DFT results

Task: estimate the PBE+U result for VLi<sub>2</sub>O<sub>3</sub> (Cc, monoclinic) (alternating spin-up and spin-down (100) planes).
Answer: calculated energy band gap 1.8 eV

Q: What does DFT-PBE give for SnTi (P6<sub>3</sub>mc, hexagonal)?
A: The calculated energy band gap is 0.0 eV.

Q: What does DFT-PBEsol give for a nanosheet of ordered AlTe<sub>0.5</sub>Se<sub>0.5</sub> (in-plane strain: +1%, biaxial)?
A: The calculated energy band gap is 1.7 eV.

Task: estimate the HSE06@PBE result for SnGe<sub>2</sub>O<sub>6</sub> (C222, orthorhombic).
Answer: calculated energy band gap 4.4 eV

Q: What does r²SCAN+rVV10 give for alpha-Ti<sub>3</sub>Na<sub>2</sub>Cl<sub>8</sub>?
A: The calculated energy band gap is 0.0 eV.

Task: estimate the DFT-PBE result for In<sub>3</sub>Sc<sub>4</sub>YN<sub>8</sub> (Pm, monoclinic) ((001) plane strained biaxially by -1%).
Answer: calculated energy band gap 1.2 eV

Experiment gives Mo (Im-3m) a band gap of 0 eV (a metal, no gap).
Task: estimate the PBE+rVV10L result for bcc Mo.
Answer: calculated energy band gap 0.0 eV

Q: What does GW (G0W0 from PBE) give for ordered Hg<sub>0.5</sub>Mg<sub>0.5</sub>S (P6<sub>3</sub>mc, hexagonal)?
A: The calculated energy band gap is 1.4 eV.

Experimentally, ReO3 (Pm-3m) has a band gap of 0 eV (metallic, no gap).
Task: estimate the DFT-PBEsol result for cubic ReO<sub>3</sub>.
Answer: calculated energy band gap 0.0 eV

Task: estimate the hybrid DFT (HSE06) result for a nanosheet of SnS.
Answer: calculated energy band gap 3.0 eV

When unstrained RuTi (B2, Pm-3m) is measured, the band gap is 0 eV (a metal, no gap).
Q: What does r²SCAN+rVV10 give for RuTi (P4/nmm, tetragonal) (fixed TiCu cell)?
A: The calculated energy band gap is 0.0 eV.

Q: What does GW (G0W0 from PBE) give for Li<sub>5</sub>PS<sub>4</sub>Cl<sub>2</sub> (Amm2, orthorhombic) (uniaxial [010] strain of -0.75%)?
A: The calculated energy band gap is 4.7 eV.